gold indium antimonide (Au₄In₃Sb) in P2/c, monoclinic
functional: MACE-MPA-0 (machine-learned potential)
formation energy per atom: -0.16 eV/atom

SbTe in Fm-3m, cubic, on the lattice of AsTe
functional: vdW-DF3-opt2
theoretical energy gap: 0.00 eV

MnPt4Zn in P4/mmm
functional: DFT-PBEsol
remark: not the ground state
N(E) within ~0.2 eV of EF: 0.760 states/eV per atom
spin polarization near EF: 37.73 %
isotropic shear modulus μ (Hill approximation): 74.45 GPa
Hill-averaged Young's modulus: 200.6 GPa
C11: 373.1 GPa
C12: 117.2 GPa

yttrium scandium bismuth telluride (Y₂Sc₂BiTe₃) in Cmmm, orthorhombic
functional: hybrid DFT (HSE06)
theoretical energy gap: 0.00 eV

Sr4In3Al in Pmm2, +2.4% shear strain between [100] and [001]
functional: DFT-PBEsol
N(E) within ~0.2 eV of EF: 0.564 states/eV per atom
energy relative to the unstrained structure: 0.660 meV/atom
shear stress component: 0.251 GPa

manganese cobalt silicide (MnCo₂Si) in Fm-3m, cubic, on the lattice of MnRh2Si
functional: DFT (r2SCAN)
magnetization M: 1.29 μ_B/atom
lab value: unstrained MnCo2Si (L2_1 full Heusler, Fm-3m): saturation moment per atom = 1.268 μB (4 K, neutron diffraction)

magnesium chromium tantalum nitride (Mg₂CrTaN₄) in P2/m, monoclinic, +0.75% uniaxial strain along [100]
functional: hybrid DFT (HSE06)
max. atomic spin moment ms: 2.800 μ_B
energy relative to the unstrained structure: 0.705 meV/atom
axial stress under uniaxial loading (tensile positive): 3.213 GPa

VW2 in I4/mmm, on the lattice of VMn2
functional: DFT-PBEsol
N(E) within ~0.2 eV of EF: 0.400 states/eV per atom
Fermi velocity averaged over the Fermi surface: 9.454 10⁵ m/s

Mg2Ge3 in Pnnm
functional: DFT-PBEsol
N(E) within ~0.2 eV of EF: 0.342 states/eV per atom

ordered NaCd₀.₅Zn₀.₅F₃ in Fm-3m, cubic
functional: optB88-vdW
remark: doubtful: the differences between the cells may be largely numerical noise or rounding
isotropic shear modulus μ (Hill approximation): 16.01 GPa
Hill-averaged Young's modulus: 44.68 GPa
C11: 129.7 GPa
C12: 41.65 GPa
C44: 6.83 GPa

manganese cobalt germanide (Mn₂CoGe) in P4/mmm, tetragonal, +1.5% biaxial strain in the (001) plane
functional: hybrid DFT (HSE06)
remark: doubtful: it relaxed to a cell whose proportions differ from the given one's by over 8%
theoretical energy gap: 0.00 eV

MgNi2 in Pnma
functional: DFT-PBEsol
N(E) within ~0.4 eV of EF: 1.045 states/eV per atom
isotropic shear modulus μ (Hill approximation): 59.43 GPa
Hill-averaged Young's modulus: 154.5 GPa
Poisson's ratio from the Hill-averaged bulk and shear moduli: 0.300
longitudinal acoustic velocity (polycrystalline average): 5.702 km s⁻¹
transverse wave speed cT in a polycrystalline solid: 3.047 km s⁻¹

rubidium silver bromide (RbAgBr₃) in I4/m, tetragonal
functional: DFT-PBEsol
mean atomic volume: 29.9 Å^3/atom

Zr2RuPt3Si4 in P-4m2, at 15 GPa
functional: SG4
N(E) within ~0.2 eV of EF: 0.328 states/eV per atom

cesium thallium magnesium antimonide (CsTlMg₂Sb₂) in P-3m1, trigonal
functional: DFT (r2SCAN)
effective mass of electrons: 0.14 m0

intermetallic NiPt₂AgAl₄ in Pmmm, orthorhombic
functional: mBEEF
N(E) within ~0.2 eV of EF: 0.281 states/eV per atom

calcium titanium hydride (CaTiH₄) in R-3m, rhombohedral
functional: DFT-PBEsol
mean atomic volume: 9.1 Å^3/atom

Cr2ZrS4 in C2/m, spins ferromagnetic
functional: DFT (LDA)
remark: doubtful: it includes the strain energy of another functional's geometry
formation energy per atom: -1.08 eV/atom

barium tin sulfide (Ba₅SnS₆) in C2/m, monoclinic, +3% biaxial strain in the (100) plane, other dimensions held
functional: hybrid DFT (HSE06)
remark: doubtful: two programs disagree under PBEsol
energy relative to the unstrained structure: 17.69 meV/atom

chalcopyrite MgGeP₂, +1% biaxial strain in the (001) plane
functional: hybrid DFT (HSE06)
unit cell dimension a: 5.811 Å
c lattice constant: 10.47 Å
ρ: 2.986 g/cc
mean nearest-neighbour (NN) spacing: 2.385 Å
distance from germanium to the closest atom in its first coordination shell: 2.331 Å
longest Ge–neighbour distance in the first coordination sphere: 2.331 Å
lab value: unstrained MgGeP2 (sphalerite, F-43m): density = 2.92 g/cm³ (298 K, X-ray)

σ-AlTa₂, +1% uniaxial strain along [100]
functional: DFT-PBEsol
mean atomic volume: 16.8 Å^3/atom

gadolinium indium silicide (Gd₃In₃Si) in Imm2, orthorhombic
functional: DFT-PBEsol
ρ: 7.931 g/cc
mean nearest-neighbour (NN) spacing: 2.856 Å
unit cell dimension a: 4.057 Å
unit cell dimension b: 4.468 Å
c lattice constant: 19.50 Å
average Gd-site bond length (first coordination sphere): 3.243 Å

gold germanide (Au₄Ge) in P4/nbm, tetragonal
functional: hybrid DFT (HSE06)
mean atomic volume: 18.6 Å^3/atom

intermetallic Ti₅W₂ in I4/mmm, tetragonal
functional: PET-OMat-S (machine-learned potential)
isotropic shear modulus μ (Hill approximation): 36.44 GPa
Hill-averaged Young's modulus: 99.33 GPa
C11: 200.7 GPa
C12: 110.8 GPa
C13: 106.3 GPa
C33: 113.6 GPa

Mg₃TeSe₂ in Immm, orthorhombic, -1% biaxial strain in the (010) plane
functional: hybrid DFT (HSE06)
mean atomic volume: 21.9 Å^3/atom

tin sulfide (SnS) in Pm-3m, cubic
functional: RPA@r²SCAN
formation energy per atom: -0.24 eV/atom
lab value: SnS (Pnma): formation enthalpy = -100 kJ/mol

ZrMn₂CSi in Cmcm, orthorhombic, no spin
functional: DFT (r2SCAN)
N(E) within ~0.4 eV of EF: 0.785 states/eV per atom
energy relative to the FM-initialized state: 232.2 meV per Mn atom

lanthanum zirconium platinum germanide (LaZrPt₂Ge₂) in P-3m1, trigonal
functional: MACE-MPA-0 (machine-learned potential)
mean atomic volume: 20.6 Å^3/atom

ScOI in Pmmn, orthorhombic
functional: G0W0+BSE
real part of the complex refractive index at 589 nm with excitonic effects: 2.104

thallium tin chloride (Tl₂SnCl₆) in Fm-3m, cubic
functional: SevenNet-l3i5 (machine-learned potential)
formation energy per atom: -1.07 eV/atom

ordered ZnGa₁.₅Al₀.₅O₄ in R-3m, rhombohedral, +5.4% shear strain between [1-100] and [0001]
functional: DFT (LDA)
effective mass of electrons: 0.26 m0

tungsten vanadium oxide (W₂VO₆) in P4₂/mnm, tetragonal
functional: DFT (r2SCAN)
C13: 179.5 GPa
C33: 390.5 GPa
C44: 129.8 GPa
max. atomic spin moment ms: 1.651 μ_B
Poisson's ratio from the Hill-averaged bulk and shear moduli: 0.294
longitudinal acoustic velocity (polycrystalline average): 7.045 km s⁻¹